Calculations on TiMoCN (P31m) with r2SCAN+SOC yield an electronic density of states near the Fermi level (within about 0.4 eV) of 0.443 states/eV per atom.
Calculations on monoclinic InGaTe$_{3}$ (P2$_{1}$/m) with LDA yield a volume per atom of 32.2 Å³ per atom.
With r2SCAN, we obtain for monoclinic Ca$_{2}$La$_{2}$CuAgP$_{4}$ (Cm) a directional harmonic mean hole mass ⟨1/m$_{h}$*⟩⁻¹ of 0.377 m₀.
With OFR2, we obtain for hexagonal Na$_{2}$Cu$_{2}$SeTe (P-6m2) a volume per atom of 21.2 Å³ per atom.
With vdW-DF2, we obtain for Sc3RuPt2 (P4/mmm) a heat of formation of -1.15 eV atom⁻¹.
Calculations on monoclinic indium pyrosilicate (In$_{2}$Si$_{2}$O$_{7}$) (C2/m) (uniaxial [001] strain of +2%) with PBEsol (remark: without LO-TO splitting) yield a highest Γ-point phonon frequency of 1114 cm⁻¹. As measured, unstrained In2Si2O7 (C2/m) has a highest zone-centre phonon of 1175 cm⁻¹ (infrared spectroscopy).
With MACE-MPA-0 (machine-learned potential), we obtain for monoclinic Ta$_{2}$NbMo$_{5}$ (C2/m) a volume per atom of 16.6 Å³ per atom.
Calculations on Na2FeBr4 (Cmmm) with PBEsol yield a net spin moment of 0.57 μB per atom.